First-principles data

When CH₄N₂S (P2₁/c, monoclinic) is calculated with HSE06+D3 (remark: doubtful: two programs disagree under rVV10), the lattice constant a is 4.120 Å. In the lab, it shows a = 4.237, b = 7.145, c = 13.009 Å (300 K, synchrotron X-ray powder diffraction, on the paper's own axes).